Calculated properties

We ran PET-OMAD-S+D3(BJ) (machine-learned potential) on Ga2TeSe (R3m) and found that its volume per atom is 25 A^3/atom.
We ran DFT (r2SCAN) on monoclinic AsB3O6 (No. 5) (+3% uniaxial strain along [001], other dimensions held) and found that its mean nearest-neighbor separation is 1.411 angstrom, its min. As–1NN distance is 1.762 angstrom and its longest As–X distance (X = first-shell neighbor) is 1.762 angstrom.
When hexagonal ZrN (No. 194) is calculated with DFT-PBE, the volume per atom is 12 A^3/atom. As measured, ZrN (Fm-3m) has a volume of 11.99 Å³/atom (diffraction).
We ran DFT (r2SCAN) on a two-dimensional structure of SnSSe (on the lattice of WSSe) (remark: doubtful) and found that its vacuum work function is 5.5 eV.
When orthorhombic BaSrPdO3 (No. 44) is calculated with HSE06@PBE, the calculated minimum direct band gap is 2.404 eV.
When hexagonal Ni2Sn (No. 194) is calculated with LAK, the near-Fermi-level density of states (DOS, window half-width ≈ 0.2 eV) is 0.629 states/eV per atom.
When orthorhombic ordered Mg0.5Cd0.5S0.75Se0.25 (No. 65) (+2% biaxial strain in the (010) plane) is calculated with PET-OMAD-S (machine-learned potential) (remark: without LO-TO splitting), the highest-frequency Γ mode without LO–TO splitting is 280 cm-1.
We ran DFT-PBEsol on monoclinic ordered Ba0.5Sr0.5InAs (No. 6) and found that its directional harmonic mean hole mass ⟨1/m_h*⟩⁻¹ is 0.233 m_0.
When Nb2W2Mo (Cm) (-3% biaxial strain in the (001) plane) is calculated with DFT (LDA), the near-Fermi-level density of states (DOS, window half-width ≈ 0.2 eV) is 0.502 states/eV per atom.
When RhF3 (R-3c) is calculated with DFT-PBE, the calculated bandgap is 0.8 eV.
When orthorhombic Fe3Co (No. 65) (-0.75% uniaxial strain along [001]) is calculated with DFT (LDA), the longest Co–X distance (X = first-shell neighbor) is 2.386 angstrom and the average Poisson strain is 0.207 %.
We ran DFT-PBEsol on monoclinic ordered Hf0.5Zr0.5SnS4 (No. 12) (-0.5% uniaxial strain along [010]) (remark: doubtful: the gap is so narrow that the bands may be inverted) and found that its conduction-band effective mass is 0.18 m_0.
When trigonal ordered In0.5Ga0.5S0.375Se0.625 (No. 156) (+4.5% shear strain between [1-100] and [0001]) is calculated with RPBE+D3, the calculated minimum direct band gap is 0.680 eV.
When orthorhombic GeSiCSn (No. 25) is calculated with optB86b-vdW (remark: doubtful: it includes the strain energy of another functional's geometry), the heat of formation is 0.4 eV per atom.
We ran DFT (r2SCAN) on rhombohedral BaAl2HfO6 (No. 155) and found that its volume per atom is 11 A^3/atom.
We ran CHGNet 0.3.0 (machine-learned potential) on CoZnOSe (P3m1) and found that its lowest zone-center optical phonon frequency (negative if imaginary) is 62.29 cm-1.